{"compound": "MgAl2O4 spinel", "space_group": "Fd-3m, #227", "system": "-4.5% biaxial strain in the (001) plane", "method": "PET-OMAD-S+D3(BJ) (machine-learned potential)", "mean lattice thermal conductivity at 300 K [W/(m K)]": 32.56, "lattice thermal conductivity across the c axis at 300 K [W/(m K)]": 33.69, "lattice thermal conductivity along the c axis at 300 K [W/(m K)]": 30.32, "mean lattice thermal conductivity at 300 K with a single isotope of each element [W/(m K)]": 33.00, "measured": "unstrained MgAl2O4 (Fd-3m): thermal conductivity 15 W/(m K) (ceramic); unstrained MgAl2O4 (spinel, Fd-3m): thermal conductivity 0.15 W/(cm K) (single crystal, 298 K)"}
{"compound": "LaAlGe", "space_group": "P4/nmm, #129", "method": "r2SCAN meta-GGA", "density [g/cm³]": 5.734, "mean distance to the nearest neighbour [Å]": 2.846, "lattice constant a [Å]": 4.299, "lattice constant c [Å]": 7.475, "mean distance from the La site to its 13 nearest neighbours [Å]": 3.450}
{"compound": "NaCl-type LaTe", "system": "at 3 GPa", "method": "DFT (PBE)", "density of states within about 0.2 eV of the Fermi level [states/eV per atom]": 0.677, "mean Fermi velocity [10⁵ m/s]": 6.558, "Drude plasma energy (mean over directions) [eV]": 5.013, "resistivity times mean free path, ρλ (mean over directions) [10⁻¹⁶ Ω m²]": 13.58}
{"compound": "alpha-Ta2C", "system": "-3.6% biaxial strain in the (0001) plane, other dimensions held", "method": "DFT (PBEsol)", "mean distance to the nearest neighbour [Å]": 2.135, "shortest distance from C to its first shell of neighbours [Å]": 2.135, "longest distance from C to its first shell of neighbours [Å]": 2.135}
{"compound": "NaYS2", "space_group": "R-3m, #166", "method": "DFT (PBEsol)", "bulk modulus [GPa]": 49}
{"compound": "C", "space_group": "Fd-3m, #227", "method": "PET-OMAD-S (machine-learned potential)", "volume [Å³/atom]": 6, "measured": "volume 5.67 Å³/atom (283 K, diffraction)"}
{"compound": "Rb2PtC2", "space_group": "P-3m1, #164", "method": "MS2", "remark": "doubtful: it includes the strain energy of another functional's geometry", "formation energy [eV/atom]": 0.0}
{"compound": "TlSbO3", "space_group": "R-3, #148", "method": "DFT (PBEsol)", "lowest optical phonon at the zone centre (negative if imaginary) [cm⁻¹]": 54.77}
{"compound": "sphalerite ZnSe", "method": "WC", "electron effective mass [m_e]": 0.09, "measured": "electron mass 0.16 m_e (298 K, density-of-states)"}
{"compound": "TaWMo2", "space_group": "Fm-3m, #225", "method": "PET-MAD-S 1.6 (machine-learned potential)", "bulk modulus [GPa]": 200}
{"compound": "L10 AuCu", "space_group": "P4/mmm, #123", "system": "+1% biaxial strain in the (001) plane", "method": "PET-OMat-S (machine-learned potential)", "energy relative to the unstrained cell [meV/atom]": 0.333, "mean in-plane stress, positive in tension [GPa]": 0.333}
{"compound": "YPt5", "space_group": "P6/mmm, #191", "system": "on the lattice of YCu5", "method": "AM05", "theoretical band gap [eV]": 0.0}
{"compound": "KNa3Mg4Sb4", "space_group": "I4mm, #107", "method": "PET-OMAD-S (machine-learned potential)", "transverse speed of sound in a polycrystal [km/s]": 2.001, "elastic Debye temperature [K]": 218.1}
{"compound": "InGaAlN3", "space_group": "P3m1, #156", "system": "-2.4% biaxial strain in the (0001) plane", "method": "DFT (PBEsol)", "lattice constant a [Å]": 3.181, "lattice constant c [Å]": 8.158, "density [g/cm³]": 5.890, "mean distance to the nearest neighbour [Å]": 1.929, "shortest distance from In to its first shell of neighbours [Å]": 2.065, "longest distance from In to its first shell of neighbours [Å]": 2.162}
{"compound": "NbP", "space_group": "Cmcm", "method": "RPBE", "density of states within about 0.2 eV of the Fermi level [states/eV per atom]": 0.555, "mean Fermi velocity [10⁵ m/s]": 4.176}
{"compound": "delafossite CuScO2", "space_group": "R-3m, #166", "method": "r2SCAN meta-GGA", "remark": "doubtful", "hole mass (harmonic mean over directions) [m_e]": 0.996}
{"compound": "Föppl-structure LiO", "system": "at 3 GPa", "method": "GW (G₀W₀@PBE)", "theoretical smallest direct gap [eV]": 5.396, "measured": "LiO (P63/mmc) at ambient pressure: optical gap 3.0 eV (powder, 295 K, UV/Vis diffuse reflectance)"}
{"compound": "ZnO", "space_group": "F-43m, #216", "system": "+2% uniaxial strain along [001], other dimensions held", "method": "PBE0@PBE", "theoretical band gap [eV]": 3.1, "measured": "unstrained ZnO (zinc blende, F-43m): band gap 3.27 eV"}
{"compound": "face-centered cubic Pt", "system": "-1.6% uniaxial strain along [110]", "method": "EAM (force field)", "volume [Å³/atom]": 15, "measured": "unstrained Pt (Fm-3m): volume 15.08 Å³/atom (diffraction)"}
{"compound": "w-InN", "method": "DFT (PBEsol)", "bulk modulus [GPa]": 136, "measured": "bulk modulus 125 GPa (wurtzite, X-ray diffraction)"}
{"compound": "fcc Al", "system": "at 12 GPa", "method": "DFT (PBEsol)", "bulk modulus [GPa]": 133, "measured": "Al (Fm-3m) at ambient pressure: bulk modulus 75 GPa (adiabatic)"}
{"compound": "GaAl2AsSb2", "space_group": "I-4m2, #119", "method": "DFT (PBEsol)", "theoretical band gap [eV]": 0.4}
{"compound": "rock-salt SrS", "system": "+1.5% shear strain between [001] and [110]", "method": "PBE+SOC", "theoretical band gap [eV]": 2.4, "measured": "unstrained SrS (face-centred cubic, Fm-3m): band gap 4.3 eV"}
{"compound": "Al3AsSb2", "space_group": "P3m1, #156", "system": "+3% uniaxial strain along [0001], other dimensions held", "method": "WC", "theoretical smallest direct gap [eV]": 0.282}
{"compound": "PtCu3", "space_group": "Pm-3m, #221", "method": "DFT (PBEsol)", "volume [Å³/atom]": 12}
{"compound": "RhAl", "space_group": "R-3m, #166", "method": "DFT (PBEsol)", "remark": "doubtful", "density of states within about 0.4 eV of the Fermi level [states/eV per atom]": 0.287}
{"compound": "rock-salt PbSe", "space_group": "Fm-3m, #225", "system": "+3% uniaxial strain along [001]", "method": "GW (G₀W₀@PBEsol)", "theoretical smallest direct gap [eV]": 0.638, "measured": "unstrained PbSe (rocksalt, Fm-3m): smallest direct gap 0.29 eV (300 K)"}
{"compound": "AlB2N3", "space_group": "I-4m2, #119", "method": "GW (G₀W₀@PBE)", "theoretical band gap [eV]": 4.6}
{"compound": "HgTe", "space_group": "F-43m", "method": "B3LYP", "theoretical band gap [eV]": 0.0, "measured": "band gap 0.0 eV (zincblende, 298 K, zero-gap, direct)"}
{"compound": "GaAlBAs3", "space_group": "P3m1, #156", "system": "+2% biaxial strain in the (11-20) plane", "method": "DFT (PBEsol)", "volume [Å³/atom]": 20}
{"compound": "ordered Hg0.5Mg0.5S", "space_group": "P3m1, #156", "method": "PET-MAD-S 1.6 (machine-learned potential)", "volume [Å³/atom]": 24}
{"compound": "GeSiC2", "space_group": "R3m", "system": "+2.4% biaxial strain in the (0001) plane", "method": "PBE0@PBE", "theoretical band gap [eV]": 2.0}